zirconium titanium molybdenum silicide ZrTi2MoSi8 [No. 21]
functional: DFT (PBE)
length of lattice vector a: 8.367 angstrom
b-axis length: 8.666 angstrom
lattice parameter c: 4.839 angstrom
density: 4.805 g/cm3
mean NN distance: 2.550 angstrom

In2B2P3Sb [No. 35]
functional: PET-OMAD-S (machine-learned potential)
atomic volume: 19.1 Å^3/atom

MnGeS2 [No. 12], (001) in-plane biaxial strain of -0.5%
functional: DFT (PBE)
maximum atom-resolved spin moment: 4.190 μB
energy difference ΔE with respect to the unstrained lattice: 0.395 meV/atom
⟨σ∥⟩ (tension positive): -0.574 GPa

calcium chloride, two-dimensional (2D) nanosheet, strained +1.2% along both in-plane axes
functional: HSE06 hybrid DFT
VBM depth below vacuum: 9.08 eV

SnSiTe [P4/nmm]
functional: DFT-LDA
density of states N(E) averaged over approximately EF ± 0.2 eV: 0.415 states/eV per atom

Na2InPb intermetallic [No. 216]
functional: SevenNet-l3i5 (machine-learned potential)
elastic constant C11: 20.21 GPa
elastic constant C12: 20.79 GPa
elastic constant C44: 2.02 GPa

Bi2AsSb3Se4Te5, two-dimensional (2D) nanosheet, uniaxial Δa/a0 = +2.4%, with a the shortest lattice vector
functional: DFT-LDA
in-plane strain perpendicular to the loading direction: -0.613 %

tetragonal zirconium dioxide
functional: r2SCAN+rVV10
atomic volume: 11.2 Å^3/atom
observed: volume = 11.16 Å³/atom (diffraction)

PdTe2 [P-3m1], at 1.5 GPa
functional: MACE-MPA-0 (machine-learned potential)
remark: without LO-TO splitting
maximum zone-center phonon frequency (no LO-TO splitting): 157 1/cm

Sn3Ge3N8 [R-3m]
functional: HSE06+D3(BJ)
calculated lowest direct bandgap: 1.757 eV

ordered In0.75Ga0.25Se [No. 156], (11-20) in-plane biaxial strain of +0.5%
functional: HSE06@PBE
calculated lowest direct bandgap: 0.957 eV

PtW3S5Se3 [No. 156]
functional: rev-vdW-DF2
density of states N(E) averaged over approximately EF ± 0.4 eV: 0.240 states/eV per atom